Computed values

Compound; Space group; Case; Functional; Remark; Static dielectric constant; lab value
wurtzite BP; #186; -; r²SCAN; -; 8.8; BP (F-43m): static permittivity = 11
CaCl2-type CaBr₂; #58; -; PBEsol; -; 7.5; -
orthorhombic Si₂N₂O; #36; +2.4% [010] uniaxial strain, lateral dimensions fixed; PBE; -; 6.3; unstrained Si2N2O (Cmc21): static permittivity = 4.8 (ceramic, at 10 GHz)
orthorhombic Al₃PAs₂; #44; -; PBE; -; 11.2; -
macedonite (TiPbO₃); -; -; PBEsol; doubtful; 77.6; static permittivity = 200 (perovskite, approximate value)
BiNbO4; P-1; -; r²SCAN; -; 45.7; BiNbO4 (Pnna): static permittivity = 41 (ceramic, sintered at 920 C with ZnO-B2O3 aid, microwave frequency)
AlSb; -; -1.2% (111) biaxial strain; PBEsol; -; 13.1; unstrained AlSb (F-43m): static permittivity = 12.04
hexagonal AlScY₂O₆; #187; at p = 3 GPa; PBEsol; -; 17.9; -
AlF3; Pm-3m; +3% uniaxial strain along [001]; PBE; -; 5.4; unstrained AlF3 (R-3c): static permittivity = 6
LuYO3; P3m1; on the lattice of LaYO3; PBEsol; -; 67.3; -
2H-SiC; -; [11̄00] axis strained uniaxially by +2.4%; PBEsol; -; 10.8; unstrained SiC (4H, P63mc): static permittivity = 9.7 (300 K)
YSc4InN6; Cm; +1.2% shear strain between [010] and [001]; r²SCAN; -; 51.8; -
PbFCl-type SrFCl; -; -; PBE; -; 10.0; static permittivity = 7 (along c)
wurtzite AlN; P63mc; on the lattice of GaN; PBE; -; 10.0; unstrained AlN (wurtzite, P63mc): static permittivity = 8.5 (approximate)
rock-salt CaO; Fm-3m; -; PBEsol; -; 15.4; static permittivity = 11.8 (283 K, dielectric measurement at 2 MHz)
rutile-type SiO₂; -; [100] axis strained uniaxially by -1.5%; PBEsol; -; 10.4; unstrained SiO2 (phase not stated): static permittivity = 3.9
trigonal Al₂GaN₃; #164; +2.4% (101̄0) biaxial strain; PBEsol; -; 35.2; -
trigonal Ga₂PAs; #156; -; PBEsol; doubtful; 13.6; -
anatase TiO2; I41/amd; -; PBEsol; -; 48.6; static permittivity = 31 (anatase, 298 K, at 1 MHz)
zinc-blende AlAs; F-43m; +4.5% shear strain between [001] and [110]; PBE; -; 11.6; unstrained AlAs (F-43m): static permittivity = 10.06 (300 K, derived from the measured refractive index)
monoclinic CaBrCl; #10; under biaxial strain of +2.4% in the (001) plane, other dimensions fixed; PBEsol; -; 7.6; -
cubic PtZrGe; #216; -; PBEsol; -; 20.8; -
trigonal TiCs₂F₆; #164; +0.75% (0001) biaxial strain; PBEsol; -; 8.9; -
tetragonal Al₅N₄As; #82; -; PBEsol; -; 11.1; -